formula	symmetry	system	method	theoretical band gap [eV]	experiment
MgO2	No. 136	-	revTPSS	0.00	MgO2 (Pa-3): optical gap 4.41 eV (nanostructure, UV-Vis absorption)
ordered Hf0.5Zr0.5O2	No. 115	+2.4% biaxial strain in the (100) plane	GGA-PBE	4.26	-
BiNaCl4	-	2D sheet, +2% biaxial strain in its plane	GGA-PBEsol	2.70	-
GaNiCoTi	No. 99	-	GGA-PBE	0.00	-
ordered Ga0.5Al1.5O3	No. 148	-	GGA-PBEsol	4.45	Ga0.5Al1.5O3 (alloy, R-3c): band gap 7.88 eV (film, XPS energy-loss onset)
rock-salt MgS	Fm-3m	-	HSEsol	3.78	-
δ-WN	-	+1.6% uniaxial strain along [1-100]	GGA-PBEsol	0.00	-
Cd5ZnTe6	No. 157	-1% biaxial strain in the (0001) plane	HSEsol	1.43	-
HfTiO4	P21	-	GGA-PBE	2.53	HfTiO4 (orthorhombic, Pbcn): optical gap 3.42 eV (film, as deposited, indirect allowed transition, XPS Hf:Ti 0.48:0.52, optical absorption)
2H-Si0.5Ge0.5	-	+1.5% biaxial strain in the (0001) plane	PBE0	1.54	Si0.5Ge0.5 (alloy, amorphous): optical gap 1.43 eV (film, hydrogenated a-Si,Ge:H, about 50 at.% Ge, magnetron sputtered, Tauc plot)
IrPtSi2	Pmn21	-0.5% uniaxial strain along [100]	r²SCAN	0.00	-
GeHf3O8	P3	-	RPBE	4.66	-
ScIn2GaO6	R3	-	HSE	3.98	-
MnPS3	-	2D sheet, on the lattice of MnPSe3	rSCAN	0.88	-
BiAu2SbSe4	No. 9	on the lattice of Au2BiSbS4	GGA-PBEsol	0.78	-
ordered In0.5Ga0.5Se	No. 23	+1% uniaxial strain along [010]	LDA	0.00	-